At the HSE06 level, PbBaCl$_{4}$ [P4/mmm, tetragonal] shows an a of 5.069 angstrom, a cell parameter along the c axis of 7.194 angstrom, a density of 4.370 g/cm³ and a mean nearest-neighbor separation of 3.080 angstrom.
At the HSE06 level, rhombohedral double perovskite BiBa$_{2}$SbO$_{6}$ shows an a of 6.067 angstrom, a cell parameter along the c axis of 14.71 angstrom, a density of 7.452 g/cm³ and a mean nearest-neighbor separation of 2.181 angstrom. In experiments on it, a = 6.057, c = 14.781 Å (diffraction).
At the r2SCAN level, cubic germanium monotelluride (under an applied pressure of 8 GPa) shows an a of 5.734 angstrom, a density of 7.056 g/cm³, a mean nearest-neighbor separation of 2.867 angstrom, a shortest Ge nearest-neighbour distance of 2.867 angstrom, a maximum first-shell Ge–neighbour separation r$_{max}$ of 2.867 angstrom and a volume change of -11.63 %. When GeTe (halite, Fm-3m) at ambient pressure is measured, the density is 6.14 g/cm³. When GeTe (rock salt, Fm-3m) at ambient pressure is measured, a = 5.996 Å.
At the r2SCAN level, MoV$_{2}$TaO$_{6}$ [R3, rhombohedral] (biaxially strained by +0.8% in the (0001) plane) shows an a of 5.021 angstrom, a cell parameter along the c axis of 14.81 angstrom, a density of 7.315 g/cm³, a mean nearest-neighbor separation of 2.020 angstrom, a shortest Ta nearest-neighbour distance of 2.031 angstrom and a maximum first-shell Ta–neighbour separation r$_{max}$ of 2.106 angstrom.